DFT results

GeSe2 [I-42d], -1% biaxial strain in the (110) plane
functional: HSE06
calculated band-gap energy: 2.63 eV
experiment: unstrained GeSe2 (P21/c): band gap = 2.74 eV (at an unstated temperature)